Q: What does r2SCAN+rVV10 give for Zn₂Co₂N (P4/mmm, tetragonal)?
A: The density of states within about 0.4 eV of the Fermi energy is 0.554 states/eV per atom, the spin polarisation near the Fermi level is -38.92 % and the largest local magnetic moment (spin contribution) is 0.882 μ_B.

Task: estimate the DFT-r2SCAN result for CsRbH₂I₄ (I422, tetragonal) (remark: doubtful).
Answer: hole conductivity effective mass (directional harmonic mean) 0.943 m0

Q: What does r2SCAN+rVV10+SOC give for ScAlPAs (P3m1, trigonal) (remark: doubtful: it includes the strain energy of another functional's geometry)?
A: The enthalpy of formation is -0.82 eV atom⁻¹.

Task: estimate the MACE-MPA-0 (machine-learned potential) result for TiMnPb (P63/mmc).
Answer: elastic stiffness c44 37.79 GPa, ν_VRH 0.319, polycrystalline longitudinal sound velocity 3.783 km s⁻¹, isotropic aggregate V_S 1.951 km s⁻¹ and Debye characteristic temperature from elastic data 246.3 K

Task: estimate the DFT (LDA) result for BAl3Sb4 (R3m) (at 0.5 GPa).
Answer: volume 25.8 Å³/atom

Q: What does DFT-r2SCAN give for AgAlSiS₄ (I4̄, tetragonal) (+0.5% equibiaxial strain in (001)) (remark: without LO-TO splitting)?
A: The highest Γ-point phonon frequency is 525 cm⁻¹.

Q: What does vdW-DF2 give for orthorhombic copper germanium selenide (Imm2, orthorhombic)?
A: The volume is 24.9 Å³/atom.
Experiment gives Cu2GeSe3 (Cc) a volume of 21.48 Å³/atom (293 K, diffraction).

Q: What does DFT-PBEsol give for LuBiO₂S (P3m1, trigonal)?
A: The low-frequency dielectric constant is 27.9.

Q: What does r2SCAN+SOC give for Ta₂TiCo₉ (P3̄m1, trigonal)?
A: The volume is 11.5 Å³/atom.

Q: What does DFT-PBEsol give for Nb₆Cu₃Ag (Amm2, orthorhombic) (remark: doubtful: it relaxed to a cell whose proportions differ from the given one's by over 8%)?
A: The polycrystalline longitudinal sound velocity is 5.365 km s⁻¹, the isotropic aggregate V_S is 2.664 km s⁻¹ and the Debye characteristic temperature from elastic data is 354.7 K.

Task: estimate the DFT-PBEsol result for AcAgOSe (P4/nmm, tetragonal) (remark: doubtful).
Answer: low-frequency dielectric constant 19.8

Task: estimate the DFT-r2SCAN result for SrGe2Te3 (P-3m1) (on the lattice of SrSn2Te3) (remark: without LO-TO splitting).
Answer: highest Γ-point phonon frequency 135 cm⁻¹

Q: What does DFT-HSE06 give for Ti₅Mo (Cmmm, orthorhombic) (remark: without LO-TO splitting)?
A: The highest Γ-point phonon frequency is 281 cm⁻¹.

Task: estimate the rev-vdW-DF2 result for Pb4CGe3 (P-4m2) (+3% biaxial strain in the (001) plane).
Answer: volume 30.4 Å³/atom

Task: estimate the DFT-r2SCAN result for ScV₃Ru₄ (P4/mmm, tetragonal).
Answer: volume 14.0 Å³/atom

Task: estimate the PBEsol+DMFT result for NbTa4 (I4/mmm) (on the lattice of NbW4).
Answer: largest paramagnetic-state d-shell local moment at long times 0.087 μ_B, largest instantaneous d-electron local moment 1.720 μ_B and quasiparticle mass enhancement factor m*/m_b 1.021